Computed values

At the DFT-LDA level, beryllium selenate (I-4) (in the BeSO4 lattice) shows an average electron effective mass of 0.72 mₑ.

At the DFT-LDA level, Ge5N8Si (Pm) (ε_[010] = -0.5%, uniaxial) (remark: doubtful) shows a reciprocal of the direction-averaged inverse hole effective mass of 5.896 mₑ.

At the PET-OMAD-S (machine-learned potential) level, AsGaIn2N2 (P3m1) (ε_[0001] = -1%, uniaxial) shows an elastic strain energy of 0.695 meV atom⁻¹ and a tension-positive uniaxial stress of -1.286 GPa.

At the PET-MAD-S 1.6 (machine-learned potential) level, tin nitride (P31c) shows a formation energy per atom of 0.2 eV per atom.

At the PBEsol+D3 level, GeN8Si5 (Pm) (ε_biax = -3% in the (010) plane) shows a calculated E_g (direct) of 3.920 eV.

At the PBE+D3(BJ) level, ScNbPS2 (R3m) (-1% biaxial strain in the (0001) plane) shows an a-axis lattice constant of 3.468 Å, a cell length c of 26.37 Å, a density of 4.224 g/cm^3, a ⟨d_NN⟩ of 2.477 Å, a minimum first-shell coordination distance d_min of P of 2.516 Å and a distance from P to its farthest first-shell neighbor of 2.646 Å.

At the SevenNet-l3i5+D3(BJ) (machine-learned potential) level, HfS4Zr (P-3m1) shows a V/N of 22 Å^3/atom.

At the GGA-PBEsol level, InAlP2 (P3m1) shows a total (electronic + ionic) dielectric constant of 12.

At the HSE06@PBE level, a two-dimensional structure of Ge2PtS3Se3 (biaxial strain ε_∥ = +1%) shows a calculated E_g (direct) of 1.317 eV.

At the GGA-PBE level, hexagonal ReB2 (P63/mmc) (at 8 GPa) shows an electronic density of states near the Fermi level (within about 0.2 eV) of 0.211 states/eV per atom.

At the GGA-PBE level, Cl2KNa (P-3m1) (ε_biax = +0.75% in the (0001) plane) shows a strain along the (0001) plane normal of -0.351 %.

At the GGA-PBE level, CoF4Pd (Cmmm) shows a largest local spin magnetic moment μ_spin of 2.580 Bohr magnetons.

According to r2SCAN meta-GGA, osmium (P63/mmc) (ε_biax = +1.5% in the (0001) plane) has a calculated E_g of 0.0 eV. Experimentally, unstrained Os (P63/mmc) has a band gap of 0 eV (a metal, no gap).

At the DFT-LDA level, Cs4I3PSn (P-6m2) (ε_[0001] = +1.5%, uniaxial) shows a calculated E_g of 0.0 eV.

At the PET-OMAD-S (machine-learned potential) level, AuCuGePd (F-43m) (P = 5 GPa) shows a V/N of 14 Å^3/atom.

According to rev-vdW-DF2, fluorite-type strontium fluoride has a V/N of 16 Å^3/atom. In experiments on it, the volume is 16.26 Å³/atom (diffraction).

According to DFT-LDA, a two-dimensional structure of molybdenum ditelluride has a calculated E_g of 1.2 eV.

At the r2SCAN meta-GGA level, BiO6Pb2Ta (P4/mmm) (P = 6 GPa) shows a V/N of 15 Å^3/atom.

According to GGA-PBEsol, cadmium sulfide (P3121) (remark: without LO-TO splitting) has a maximum zone-center phonon frequency (no LO-TO splitting) of 294 1/cm. In experiments on CdS (F-43m), the highest zone-centre phonon is 246 cm⁻¹ (film, 4.1 nm, 100 K, in situ resonant Raman).

At the GGA-PBE level, O3-NaCrO2 (R-3m) (on the lattice of NaMoO2) shows a net magnetic moment μ of 0.8 μB/atom.

According to GFN1-xTB (tight binding), AlGa3In2N6 (Cm) (ε_biax = +1.5% in the (100) plane) has an elastic strain energy of 3.373 meV atom⁻¹ and a mean in-plane stress (negative in compression) of 2.492 GPa.

At the GGA-PBE level, In4PAsSb2 (P3m1) shows a lowest ω_opt(Γ) (< 0 if imaginary) of 29.46 1/cm.

At the GFN1-xTB (tight binding) level, a sheet of WSSe (+3% uniaxial strain in its plane, at right angles to a shortest lattice vector) shows an elastic strain energy of 8.655 meV atom⁻¹ and an in-plane uniaxial stress (+ tensile, − compressive) of 2.939 N/m.

According to DFT-LDA, As3Ga3In2P2 (Imm2) (remark: doubtful: the gap is so narrow that the bands may be inverted) has a reciprocal of the direction-averaged inverse hole effective mass of 0.055 mₑ.

According to GGA-PBEsol, Mn2Zr (Fd-3m) has a V/N of 14 Å^3/atom.

According to GGA-PBEsol, Ag2NiSn (Pmm2) (+4.5% biaxial strain in the (001) plane) has a distance from Ni to its farthest first-shell neighbor of 3.208 Å and a strain along the (001) plane normal of -5.460 %.

At the GGA-PBEsol level, AlC2Nb (P63mc) shows a B_0 of 158 GPa.

At the GFN1-xTB (tight binding) level, MoS4W (P-6m2) (ε_biax = +0.8% in the (0001) plane) (remark: doubtful: it relaxed to a cell whose proportions differ from the given one's by over 8%) shows an average electron effective mass of 0.82 mₑ.

According to GGA-PBEsol, MoW (Cmme) (ε_biax = -1.5% in the (001) plane) has an a-axis lattice constant of 3.090 Å, a b lattice parameter of 4.376 Å, a cell length c of 9.009 Å, a density of 15.25 g/cm^3, a ⟨d_NN⟩ of 2.679 Å and a minimum first-shell coordination distance d_min of W of 2.679 Å.

At the B3LYP level, Al4PAs2Sb (R3m) (+1% uniaxial strain along [0001], other dimensions held) shows a calculated E_g of 1.7 eV.

According to MACE-MPA-0 (machine-learned potential), MgGeN2 (P3m1) (remark: without LO-TO splitting) has a maximum zone-center phonon frequency (no LO-TO splitting) of 786 1/cm.

At the GGA-PBEsol level, iron (Fm-3m) (ε_biax = +4.5% in the (110) plane) shows a calculated E_g of 0.0 eV. In the lab, unstrained Fe (Im-3m) shows a band gap of 0 eV (a metal, no gap).